DFT results

hcp Al (P63/mmc) by DFT-PBE -> near-Fermi-level density of states (DOS, window half-width ≈ 0.2 eV) 0.413 states/eV per atom, avg. Fermi velocity vF 15.15 10⁵ m/s
S2 W1, isolated sheet by HSE06@PBE -> calculated band gap 2.4 eV
Sr4Ti3O10 (I4/mmm) by HSE03 -> calculated minimum direct band gap 3.386 eV
Co1 Ge6 Ni2 (Immm), in the CoNi2Si6 lattice by rSCAN -> near-Fermi-level density of states (DOS, window half-width ≈ 0.2 eV) 0.201 states/eV per atom
Nb2 Se7 Te1 W2 (Pm), -1.5% (001) biaxial strain by PBE+D3(BJ) -> near-Fermi-level density of states (DOS, window half-width ≈ 0.4 eV) 0.494 states/eV per atom, strain energy per atom 6.220 meV per atom, average in-plane normal stress (+ tensile, − compressive) -3.038 GPa
ordered In0.4Ga0.6As (R3m), +3% (0001) biaxial strain by DFT-r2SCAN -> calculated band gap 0.2 eV; vs experimental value: In0.4Ga0.6As (alloy, F-43m): band gap 0.9 eV (polycrystal, direct, n-type, extrapolated to 0 K, optical absorption)
2H-WSe2 (P6_3/mmc), -2% (0001) biaxial strain by PBE0 -> calculated minimum direct band gap 3.075 eV; vs experimental value: WSe2 (P63/mmc): smallest direct gap 1.69 eV (as the energy of the A exciton, extrapolated to 0 K, by reflectance contrast spectroscopy, on a flake 20 nm thick)
Nb1 Si6 Ta1 V1 (P2) by DFT-PBE -> ⟨dNN⟩ (V site, 10-fold coordination) 2.657 Å
Nb1 Te4 W1, isolated sheet, strained +1.5% along both in-plane axes by BLYP -> near-Fermi-level density of states (DOS, window half-width ≈ 0.2 eV) 0.686 states/eV per atom
O4 Si1 Ti1 (F-43m), at 4 gigapascals by BLYP -> calculated minimum direct band gap 4.347 eV
Bi2 S3 Sb2 Te3 (R3m), +2% (001) biaxial strain by PBE+D3(BJ) (remark: doubtful) -> electron effective mass m* 0.22 m0
C2 N3 Nb5 (R-3m) by SevenNet-l3i5 (machine-learned potential) -> mean atomic volume 11 Å³/atom
4H-SiC, +0.75% (0001) biaxial strain by DFT (LDA) -> mean atomic volume 10 Å³/atom; vs experimental value: unstrained SiC (R3m): volume 10.33 Å³/atom (diffraction)
Sr2PbSnO6 (C2/m) by HSE06@PBE -> calculated band gap 1.8 eV
MoO3, sheet, +2% biaxial strain in its plane by PET-MAD-S 1.6 (machine-learned potential) -> strain energy per atom 6.123 meV per atom, mean in-plane stress (σxx + σyy)/2 (negative in compression) 2.552 N/m
Ca1 Mn4 O8 (R-3m), -1% (0001) biaxial strain by DFT-PBEsol -> relative change in the (0001) interplanar spacing 0.740 %